Q: What does HSE06 give for the radium gold bromide RaAu<sub>2</sub>Br<sub>6</sub> (Immm) (remark: doubtful: it relaxed to a cell whose proportions differ from the given one's by over 8%)?
A: The formation energy is -0.91 eV per atom.

Q: What does PBEsol give for Li2BaSrAs2 (lithium barium strontium arsenide) (P-3m1) (on the lattice of Li2BaSrP2)?
A: The computed smallest direct gap is 0.877 eV.

Task: estimate the PET-OMat-S (machine-learned potential) result for Rb<sub>2</sub>LiBi intermetallic (Cmcm) (+1% (001) biaxial strain).
Answer: volume 43.2 Å³ per atom

Task: estimate the LDA result for the tin scandium telluride SnSc<sub>4</sub>Te<sub>7</sub> (P-3m1) (remark: without LO-TO splitting).
Answer: highest zone-center phonon 252 cm⁻¹

Task: estimate the PBEsol result for HfSiO4 (I41/amd).
Answer: shear modulus (Hill average) 111.0 GPa, Young's modulus (Hill average) 287.8 GPa, elastic constant C11 441.3 GPa, elastic constant C12 73.41 GPa, elastic constant C13 152.9 GPa and elastic constant C33 491.9 GPa
Experiment gives HfSiO4 (I41/amd) a Young's modulus of 297 GPa (powder, nanoindentation).

Task: estimate the PBEsol result for cubic gallium antimonide (at 4 GPa).
Answer: Poisson's ratio (Hill average) 0.297, longitudinal speed of sound in a polycrystal 4.401 km/s, transverse speed of sound in a polycrystal 2.364 km/s and elastic Debye temperature 262.8 K
Experimentally, GaSb (F-43m) at ambient pressure has a longitudinal speed of sound of 4.3 km/s, a transverse speed of sound of 2.52 km/s and a Debye temperature of 266 K. Experimentally, GaSb (sphalerite, F-43m) at ambient pressure has a Poisson's ratio of 0.3.

Q: What does r²SCAN+D4 give for copper sulphate (CuSO<sub>4</sub>) (I-4)?
A: The largest spin moment on one atom is 0.717 μB.
Measurements on CuSO4 (Pnma) find an ordered moment of 1 μB (powder, for Cu, neutron diffraction).

Task: estimate the MACE-MPA-0 (machine-learned potential) result for LaPdGe2Si (I4mm) (remark: without LO-TO splitting).
Answer: highest zone-center phonon 302 cm⁻¹

Task: estimate the HSE06 result for the magnesium cadmium telluride MgCdTe<sub>2</sub> (I-42d).
Answer: computed band gap 2.37 eV

Q: What does LDA give for Ti<sub>2</sub>TaW<sub>3</sub> intermetallic (P3m1)?
A: The computed band gap is 0.00 eV.

Task: estimate the PBEsol result for the sodium indium selenide NaInSe<sub>2</sub> (P-3m1) (-2% (0001) biaxial strain) (remark: without LO-TO splitting).
Answer: highest zone-center phonon 217 cm⁻¹

Task: estimate the r²SCAN+rVV10 result for V<sub>2</sub>Cr<sub>3</sub> intermetallic (I4/mmm).
Answer: density of states within about 0.2 eV of the Fermi level 0.639 states/eV per atom